DFT results

Task: estimate the DFT-HSE06 result for Bi2Ga2Hf3Ni4Zr (space group C2).
Answer: calculated band gap Eg 0.54 eV

Q: What does r2SCANh give for InO4W (space group P-3m1)?
A: The calculated band gap Eg is 5.16 eV.

Q: What does DFT-HSE06 give for Mn2Se3 (space group R-3)?
A: The calculated band gap Eg is 0.00 eV.

Task: estimate the r2SCAN+D3(BJ) result for a 2D sheet of titanium(IV) sulfide (space group C2/m) (2 layers).
Answer: calculated band gap Eg 0.19 eV
As measured, TiS2 (P-3m1) has a band gap of 1.0 eV (film, 1 layer, ARPES).

Task: estimate the DFT-PBEsol result for the (100) surface of Fe4Ni5 (space group I4/mmm) (3.8 Å film).
Answer: calculated band gap Eg 0.00 eV

Q: What does DFT-HSE06 give for the (100) surface of AlO4W (space group Cmmm) (12.7 Å film)?
A: The calculated band gap Eg is 0.00 eV.

Q: What does DFT-r2SCAN give for the (110) surface of C2NNbTi2 (space group I4mm) (13.0 Å film)?
A: The calculated band gap Eg is 0.00 eV.

Q: What does r2SCAN+rVV10 give for a 2D sheet of I2Mg2Se (space group R-3m) (1 layer)?
A: The calculated band gap Eg is 3.20 eV.